First-principles data

CaGeO3 perovskite (Pnma, no. 62) | RPBE | a-axis length 5.423 angstrom | unit cell dimension b 7.619 angstrom | unit cell dimension c 5.377 angstrom; vs experimental value: a = 5.269, b = 7.445, c = 5.261 Å (diffraction, on the paper's own axes)
K2ReH9 (P-62m, no. 189) | BEEF-vdW | a-axis length 9.661 angstrom | unit cell dimension c 5.625 angstrom; vs experimental value: a = 9.607, c = 5.508 Å (hexagonal)
Cu2CdSiS4 (Pmn21, no. 31) | PBE+D3 | a-axis length 7.566 angstrom | unit cell dimension b 6.398 angstrom | unit cell dimension c 6.218 angstrom; vs experimental value: a = 7.609, b = 6.481, c = 6.249 Å (single crystal, 296 K, single-crystal XRD, on the paper's own axes)
beta-Mg2Si | rev-vdW-DF2 | a-axis length 6.344 angstrom; vs experimental value: a = 6.338 Å (300 K)
Fe2GeO4 (Fd-3m, no. 227) | r²SCAN | a-axis length 8.383 angstrom; vs experimental value: a = 8.411 Å (spinel, normal spinel)
Pb2VO2(SeO3)2Cl (P21, no. 4) | MS2 | a-axis length 8.404 angstrom | unit cell dimension b 5.282 angstrom | unit cell dimension c 10.762 angstrom | β angle 112.23 degrees; vs experimental value: a = 8.333, b = 5.317, c = 10.71 Å (single crystal, 293 K, single-crystal X-ray diffraction, on the paper's own axes)
BaMn2P2 (I4/mmm, no. 139) | LAK | a-axis length 4.102 angstrom | unit cell dimension c 13.360 angstrom; vs experimental value: a = 4.038, c = 13.065 Å (ThCr2Si2-type tetragonal, 300 K, powder XRD)
famatinite-type Cu3SbSe4 | r2SCAN+D4 | a-axis length 5.640 angstrom | unit cell dimension c 11.236 angstrom; vs experimental value: a = 5.654, c = 11.256 Å (tetragonal)
Sr(OH)2 (Pnma) | B3LYP | a-axis length 10.186 angstrom | unit cell dimension b 3.968 angstrom | unit cell dimension c 6.138 angstrom
α-Zn3P2 (P42/nmc, no. 137) | SCAN | a-axis length 8.000 angstrom | unit cell dimension c 11.282 angstrom; vs experimental value: a = 8.113, c = 11.473 Å (tetragonal)
CrB-type PrNi | r2SCAN-L | a-axis length 3.904 angstrom | unit cell dimension b 10.790 angstrom | unit cell dimension c 4.322 angstrom; vs experimental value: a = 3.831, b = 10.543, c = 4.369 Å (diffraction, on the paper's own axes)
AuIn2 (Fm-3m) | B3LYP | a-axis length 6.800 angstrom; vs experimental value: a = 6.515 Å (fluorite type)
monoclinic CrCl3 | DFT-LDA | a-axis length 5.767 angstrom | unit cell dimension b 9.978 angstrom | unit cell dimension c 5.929 angstrom | β angle 108.16 degrees; vs experimental value: a = 5.958, b = 10.333, c = 6.11 Å (powder X-ray diffraction with Si standard, on the paper's own axes)
Y2Mo4O15 (P21/c, no. 14) | r²SCAN | a-axis length 6.818 angstrom | unit cell dimension b 9.605 angstrom | unit cell dimension c 10.587 angstrom | β angle 105.27 degrees; vs experimental value: a = 6.811, b = 9.583, c = 10.512 Å (monoclinic, single crystal, 293 K, single-crystal X-ray diffraction, on the paper's own axes)
triclinic RuP4 | r2SCAN+D4 | a-axis length 4.716 angstrom | unit cell dimension b 7.147 angstrom | unit cell dimension c 7.523 angstrom | unit cell angle ∠(b, c) 111.09 degrees | β angle 90.37 degrees | angle between the a and b axes 100.52 degrees; vs experimental value: a = 4.713 Å (diffraction, on the paper's own axes)
spinel HgCr2S4 | optB86b-vdW | a-axis length 10.261 angstrom; vs experimental value: a = 10.235 Å (spinel)
CsErZnTe3 (Cmcm, no. 63) | GGA-PBE | a-axis length 4.415 angstrom | unit cell dimension b 17.347 angstrom | unit cell dimension c 11.668 angstrom; vs experimental value: a = 4.36, b = 16.706, c = 11.534 Å (153 K, diffraction, on the paper's own axes)
InF3 (R-3c, no. 167) | optB88-vdW | a-axis length 5.206 angstrom | unit cell dimension c 14.797 angstrom; vs experimental value: a = 5.419, c = 14.43 Å (VF3 type)
zinc blende GaN | rVV10 | a-axis length 4.575 angstrom; vs experimental value: a = 4.52 Å (β)
Ni2Mo3O8 (P63mc, no. 186) | optB88-vdW | a-axis length 5.763 angstrom | unit cell dimension c 9.926 angstrom; vs experimental value: a = 5.757, c = 9.88 Å (300 K, powder diffraction)
LuCoC2 (Amm2) | r2SCAN0 | a-axis length 3.453 angstrom | unit cell dimension b 4.413 angstrom | unit cell dimension c 6.026 angstrom; vs experimental value: a = 3.421, b = 4.488, c = 5.989 Å (295 K, powder X-ray diffraction, on the paper's own axes)
body-centered cubic Ag3PO4 | rVV10 | a-axis length 6.088 angstrom; vs experimental value: a = 6.004 Å (cubic, X-ray diffraction)
demicheleite-(I) (BiSI) | DFT-LDA | a-axis length 8.312 angstrom | unit cell dimension b 4.108 angstrom | unit cell dimension c 10.013 angstrom; vs experimental value: a = 8.46, b = 4.14, c = 10.15 Å (diffraction, on the paper's own axes)
Fe7C3 (Pnma) | optB88-vdW | a-axis length 4.522 angstrom | unit cell dimension b 6.843 angstrom | unit cell dimension c 11.701 angstrom; vs experimental value: a = 4.537, b = 6.892, c = 11.913 Å (diffraction, on the paper's own axes)